Simulation summary

r²SCAN+rVV10 run on Pb2AuBr5 (P21/c, no. 14) finished: atomic volume = 30.5 Å^3/atom
DFT-r2SCAN run on Ba2IrGa (P21/m, no. 11) finished: atomic volume = 33.1 Å^3/atom
DFT-r2SCAN run on Li2SnTeO6 (C2, no. 5) finished: calculated density = 5.07 g/cm^3, energy relative to competing phases = 17 meV/atom, cohesive energy E_c = 4.30 eV per atom
r²SCAN+rVV10 run on chalcopyrite zinc tin arsenide (I-42d, no. 122) finished: calculated density = 5.55 g/cm^3, energy relative to competing phases = -98 meV/atom, cohesive energy E_c = 3.07 eV per atom; vs experiment: density = 5.53 g/cm³ (298 K, pycnometry)
HSE06+D3 run on ZrCl2 (R-3m) finished: calculated band gap = 1.36 eV
PBE hop and exchange barriers with kinetic Monte Carlo run on silver deposited at 0.5 monolayers per second on the (100) face of silver at 260 K and −2% strain finished: proportion of atoms entering the seed by place exchange = 0.0 %
r²SCAN+rVV10 run on orthorhombic dicalcium silicide finished: calculated density = 2.20 g/cm^3, energy relative to competing phases = -44 meV/atom, cohesive energy E_c = 3.64 eV per atom; vs experiment: density = 2.17 g/cm³ (PbCl2 type)
an estimate of Eu²⁺'s light (r²SCAN+U ΔSCF and a learned potential's force constants, scaled to measurement) run on strontium thioaluminate (I-42d, no. 122) finished: predicted 5d → 4f emission energy E_em of Eu²⁺ = 2.49 eV
r²SCANh run on Sr2Mn2O5 (Pbam, no. 55) finished: atomic volume = 12.4 Å^3/atom; vs experiment: volume = 12.58 Å³/atom (diffraction)
r²SCAN run on WS2 doped to 10^20.7 cm⁻³ with niobium and grown at 1100 °C with the anion chemical potential a fraction 1 of the way from the anion-poor to the anion-rich limit finished: common logarithm of the number of holes per cubic centimeter = 20.70, thermodynamic supersaturation = 0.00393 eV
PBEsol run on Si: the Si(001) surface with 2 C and 1 O added, structure 738af2 finished: energy change from the start = -0.41 eV
DFT-r2SCAN run on Ir6Sn5SiB (P-62m) finished: enthalpy of formation = -0.26 eV per atom
r²SCAN+rVV10 run on RbK3Se4 (C2, no. 5) finished: calculated density = 3.17 g/cm^3, energy relative to competing phases = 30 meV/atom, cohesive energy E_c = 2.88 eV per atom
DFT-r2SCAN run on CuCdI3 (P-3m1, no. 164) finished: high-frequency dielectric constant ε_∞ (r2SCAN) = 5.11
DFT-r2SCAN run on beryllium tungstate (I-4, no. 82) finished: effective mass of electrons = 3.66 m_0
Golden-rule ionisation rates on PBE orbitals with energies corrected to HSE06 run on 20-µm-thick 2H-AlGaN2 drift layer doped to 1.8 × 10¹⁶ cm⁻³ finished: impact ionisation threshold for holes = 5.57 eV